* Li4ZrS4 (No. 121): SevenNet-0 (machine-learned potential) shear modulus (VRH average) 12.48 GPa, VRH Young's modulus 31.83 GPa, C11 57.86 GPa, C12 13.86 GPa, C13 15.23 GPa, C33 24.82 GPa
* CaTiF6 (No. 225): HSE06+BSE EB of the lowest-lying direct exciton 3.778 eV, EX (lowest bright state) 4.447 eV, real part of the complex refractive index at 589 nm with excitonic effects 1.566
* CuAl2-type FeGe2, +3% shear, axes [110] and [001]: BEEF-vdW D(E) averaged from about 0.2 eV below to about 0.2 eV above EF 0.460 states/eV per atom, spin polarisation near the Fermi level -18.13 %, highest spin magnetic moment among all atomic sites 1.278 μ_B [expt.: unstrained FeGe2 (tetragonal Al2Cu type, I4/mcm): ordered moment = 1.2 μB (for Fe)]
* In2GeF6 (No. 12): DFT (PBEsol) cell volume per atom 16.7 Å^3/atom